Computed values

Within r2SCAN+rVV10, CdZn2Se3 in Cmc21 is found to have a mean atomic volume of 24.2 Å³ per atom.
Within r2SCAN, LuYAu2Si2 in P-6m2 is found to have a total magnetic moment per atom of 0.00 μB per atom.
Within r2SCAN+U, Li2Ni4TeO8 in I4/mmm is found to have a mean atomic volume of 9.9 Å³ per atom.
Hf4Sn3Te3S8 in P3 was studied in r2SCAN+rVV10, where its total magnetic moment per atom equals 0.00 μB per atom.
Within r2SCAN, Ce3Au4Si4 in Immm is found to have a ΔHf of -0.79 eV per atom.
Within r2SCAN+rVV10, SrBiO2I in I4mm is found to have a calculated bandgap energy of 2.49 eV.
Within r2SCAN, La4Ga9Ge in Amm2 is found to have a D_calc of 6.67 g/cm³, an energy relative to competing phases of 0 meV/atom, a cohesive energy per atom of 3.98 eV per atom and a Fermi-level density of states of 0.21 per eV per atom.
Within PBE, ThMn2Ni2Cu in P6/mmm is found to have a largest atomic magnetic moment of 2.93 Bohr magnetons, a μ_0M_s of 0.87 T, a Fermi-level spin polarization magnitude of 39 % and an energy of the lowest non-ferromagnetic order relative to the ferromagnetic state of 101 meV per magnetic atom.
CoBe2 in Fd-3m was studied in PBE, where its total magnetic moment per atom equals 0.00 μB per atom.
IrSbAs in P21/c was studied in r2SCAN, where its mean atomic volume equals 20.0 Å³ per atom.
Within r2SCAN+rVV10, FeRu4Si3 in I41/amd is found to have a largest atomic magnetic moment of 3.27 Bohr magnetons, a μ_0M_s of 0.49 T, a Fermi-level spin polarization magnitude of 48 % and an energy of the lowest non-ferromagnetic order relative to the ferromagnetic state of 29.4 meV per magnetic atom.
Rb2NiMnCl6 in P4/mmm (transition: Néel) was studied in r2SCAN+U+rVV10 fit to orders, Monte Carlo, where its Néel point from a spin-model fit to magnetic orders equals 232 K.
Within HSE06, Na3ScI6 in P-31c is found to have a calculated bandgap energy of 3.61 eV.
Hf2ZrBeN in Cmcm was studied in r2SCAN, where its total magnetic moment per atom equals 0.00 μB per atom.
Within PBE, TbPd2AgIn2 in P-3m1 is found to have a D_calc of 9.64 g/cm³, an energy relative to competing phases of 43 meV/atom and a Fermi-level density of states of 0.45 per eV per atom.
Within r2SCAN, Sr2Be(CN)2 in I4/mmm is found to have a mean atomic volume of 16.4 Å³ per atom.
Within PBE, Ti6IrSb in Pm-3 is found to have a bulk modulus B of 138 GPa.
Mg4(SO2)(SO4)4 in P21/m was studied in r2SCAN+rVV10, where its total magnetic moment per atom equals 0.00 μB per atom.
Measurements on BaF2 (Fm-3m) find a band gap of 10.5 eV. BaF2 in P63/mmc was studied in HSE06, where its calculated bandgap energy equals 7.94 eV.
Within r2SCAN+rVV10, Be3HCl5 in Cc is found to have a total magnetic moment per atom of 0.00 μB per atom.
Within r2SCAN, Ba2HfSnO6 in I4/mmm is found to have a total magnetic moment per atom of 0.00 μB per atom.
Within PBE, LaNi4B4 in P42/n is found to have a bulk modulus B of 182 GPa.
As measured, Ni3Ga (Pm-3m) has a band gap of 0 eV (Cu3Au type, a metal, no gap). gamma′-Ni3Ga was studied in PBE, where its calculated bandgap energy equals 0.00 eV.
CsPdPb in P42/mmc was studied in r2SCAN, where its calculated bandgap energy equals 0.00 eV.